According to r²SCAN, Ba3TeO4Cl2 [Amm2] has a Ba 5p PDOS per atom integrated over occupied states of 5.9, an occupied Ba 5p band center relative to the valence band maximum of -10.96 eV, a Te 5s PDOS per atom integrated over occupied states of 1.3, an occupied Te 5s band center relative to the valence band maximum of -8.06 eV, a Te 5p PDOS per atom integrated over occupied states of 2.0 and an occupied Te 5p band center relative to the valence band maximum of -3.71 eV.

At the r²SCAN level, Zr2FeCo [No. 225] shows a wavelength of the reflectance dip of 390 nm and a dip reflectance of 48 %.

According to r2SCAN+rVV10, LiPbAuSe2 [No. 13] has a principal component of the electric field gradient at the lithium site of 0.057 ×10²¹ V/m², an asymmetry parameter η of the Li EFG tensor of 0.55, a Li NQCC (absolute value) of 0.055 MHz, a highest-frequency Li NQR line of 0.029 MHz, a principal component of the electric field gradient at the lead site of 9.85 ×10²¹ V/m² and an asymmetry parameter η of the Pb EFG tensor of 0.21.

According to r2SCAN+U+rVV10 shifted to the HSE06 gap, Tl2MnCl2F2 [I4/mmm] has a long-wavelength refractive index of 2.00, an electronic part of the relative permittivity (εel) of 4.01, an index of refraction at 589 nm of 2.06, a Δn (long-wavelength limit) of 0.050, a Δn(589 nm) of 0.061 and a V-number of 23.

According to r²SCAN, SrAl12 [I4/mmm] has a Sr 4d partial density of states at the Fermi level per eV per Sr atom of 0.41 and an Al 3p partial density of states at the Fermi level per eV per Al atom of 0.27.

At the r2SCAN+rVV10 level, BaSrOTe [No. 129] shows an energy above the convex hull of 46 meV atom⁻¹, a cohesive energy Ec of 4.91 eV atom⁻¹, a density of 5.24 g/cm³ and a DFT+SOC formation energy of -2.529 eV atom⁻¹.

According to r2SCAN+rVV10, C10H12S4 [No. 2] has a cell volume per atom of 10.4 Å^3/atom. In experiments on it, the volume is 11.24 Å³/atom (293 K, diffraction).

At the r²SCAN level, SrY2Ni4Ga2 [No. 12] (remark: metallic, and in good metals electrons carry most of the heat) shows a ratio of bulk to shear moduli (K/G) of 2.59, a longitudinal wave speed cL of 4.60 km s⁻¹, a S-wave velocity VS of 2.33 km s⁻¹, an average speed of sound of 2.61 km s⁻¹, a Debye temperature θD of 293 K and a glass limit of κ_lat of 0.73 W m⁻¹ K⁻¹.

At the r²SCAN level, Tb3MnB7 [Cmcm] shows a Drude plasma frequency of 1.48 eV, a vF,rms of 2.20 ×10⁵ m/s, a ρ0λ product of 56.3 ×10⁻¹⁶ Ω m², a ħω_p,min of 1.18 eV, a maximum plasma frequency of 1.65 eV and a product of resistivity and electron mean free path along the most favourable axis of 45.0 ×10⁻¹⁶ Ω m².

According to HSE06, Li2AgScI6 [No. 146] has a theoretical VBM–CBM gap of 3.08 eV.

At the r²SCAN level, V4Mn3Co [No. 47] shows a bare Drude plasma energy of 3.58 eV, a smallest eigenvalue of the unscreened plasma frequency tensor of 3.23 eV, a lowest plasmon excitation energy of 15.87 eV, a total solar absorptance of an opaque surface of 43 %, a luminous transmittance T_lum for a 10 nm thin film of 19 % and a spectral width of the indefinite-permittivity range of 0.00 eV.

At the r²SCAN level, AcRh2Al5 [Immm] shows an Ac 6d PDOS per atom integrated over occupied states of 2.2, an EF-referenced center of mass of the occupied Ac 6d partial DOS of -2.54 eV, an Ac 5f PDOS per atom integrated over occupied states of 0.4, an EF-referenced center of mass of the occupied Ac 5f partial DOS of -2.74 eV, a Rh 4d PDOS per atom integrated over occupied states of 8.5 and an EF-referenced center of mass of the occupied Rh 4d partial DOS of -3.04 eV.

At the HSE06 level, BaEuI4 [C2/c] shows a theoretical VBM–CBM gap of 3.69 eV.

At the r²SCAN level, La6Co3Te [P21/m] shows a formation energy of -0.31 eV atom⁻¹.

According to r²SCAN, Ca2YBiO6 [No. 146] has a stiffness matrix element C15 of -5.9 GPa.

At the r²SCAN level, Hf2GeAs [No. 123] shows a ρλ along the worst axis of 14.9 ×10⁻¹⁶ Ω m².